First-principles data

GGA-PBE run on α-quartz GeO2 (P3221) finished: elastic tensor component C33 = 94.24 GPa, elastic tensor component C44 = 33.21 GPa, Poisson's ratio (Voigt–Reuss–Hill average) = 0.217, longitudinal wave speed c_L in a polycrystal = 4.196 km s⁻¹, v_t (polycrystal) = 2.523 km s⁻¹, Debye temperature Θ_D from the average sound velocity = 341.8 K; vs measured: C33 118 GPa (single crystal, Brillouin scattering), C44 37 GPa (single crystal, Brillouin scattering), longitudinal speed of sound 4.1 km/s (α-quartz, polycrystal), transverse speed of sound 2.55 km/s (α-quartz, polycrystal); GeO2 (amorphous): Poisson's ratio 0.192; GeO2 (tetragonal, P42/mnm): Debye temperature 870 K
SevenNet-0 (machine-learned potential) run on HfZr3CN3 (P3m1), +1.5% [1-100]/[0001] shear strain finished: strain energy per atom = 0.788 meV per atom, shear component of the stress tensor = 1.355 GPa
LDA run on ordered In0.75Ga0.25As0.25Sb0.75 (Cm), uniaxial strain ε = -1.5% along [100] finished: calculated band gap = 0.00 eV
GGA-PBE run on BiFe2SbO6 (Cm) finished: a = 5.417 Å, lattice parameter b = 5.380 Å, c = 9.936 Å, crystallographic density D_x = 6.200 g/cm^3, average nearest-neighbor distance = 1.964 Å, β angle of the conventional unit cell = 95.25 °